{"compound": "Ba2 La1 O6 Ta1", "space_group": "Cmc21", "method": "DFT-r2SCAN", "calculated E_gap [eV]": 3.7}
{"compound": "Cu1 K5 O2 Te1", "space_group": "P4/mmm", "method": "r2SCAN+rVV10", "theoretical density [g/cm^3]": 2.75, "formation energy with respect to competing phases [meV per atom]": -25, "cohesion energy [eV/atom]": 3.12}
{"compound": "AcAuN", "space_group": "P21/c", "method": "r2SCAN+rVV10", "net magnetic moment μ [μB/atom]": 0.0}
{"compound": "Co8H", "space_group": "P-3m1", "method": "DFT-r2SCAN", "V/N [Å³/atom]": 10}
{"compound": "Ca1 O4 S1", "space_group": "P6222", "experiment": "Ca1 O4 S1 (anhydrite, Cmcm): shear modulus = 29.3 GPa (single crystal, 298 K, isotropic average), Young's modulus = 79 GPa", "method": "DFT-r2SCAN", "shear modulus [GPa]": 37, "elastic modulus [GPa]": 94}
{"compound": "Tl2MgO4", "space_group": "Fd-3m", "method": "DFT-HSE06", "net magnetic moment μ [μB/atom]": 0.0}
{"compound": "La2 Mn1 Ni1 O6", "space_group": "Fm-3m", "experiment": "La2 Mn1 Ni1 O6 (P21/c): saturation moment per atom = 0.424 μB (polycrystal, magnetisation at 5 K and 5 T); La2 Mn1 Ni1 O6 (double perovskite): ordered moment = 3 μB (ceramic, for Mn, neutron diffraction)", "method": "DFT-PBE", "site magnetic moment (max.) [μ_B]": 2.55, "magnetisation μ0M [T]": 0.50, "energy of the lowest non-ferromagnetic order relative to the ferromagnetic state [meV per magnetic atom]": 60}
{"compound": "RhIrPt", "space_group": "I4mm", "method": "DFT-r2SCAN", "net magnetic moment μ [μB/atom]": 0.0}
{"compound": "Cl2 K4 P2 Pd1", "space_group": "Ima2", "method": "r2SCAN+rVV10", "calculated E_gap [eV]": 1.3}
{"compound": "Mn2GeSe4", "space_group": "Pnma", "experiment": "volume = 23.35 Å³/atom (diffraction)", "method": "DFT-r2SCAN", "V/N [Å³/atom]": 23}
{"compound": "Mn2 O3", "space_group": "C2/c", "experiment": "Mn2 O3 (Ia-3): cohesive energy = 2267.9 kJ/mol (298.15 K, atomisation enthalpy at 298 K); Mn2 O3 (α, Ia-3): density = 4.89 g/cm³ (298 K)", "method": "r2SCAN+rVV10", "theoretical density [g/cm^3]": 5.19, "formation energy with respect to competing phases [meV per atom]": 29, "cohesion energy [eV/atom]": 5.19}
{"compound": "Bi1 Br2 Hg1 O1", "space_group": "C2/m", "method": "DFT-HSE06", "calculated direct band gap [eV]": 2.89}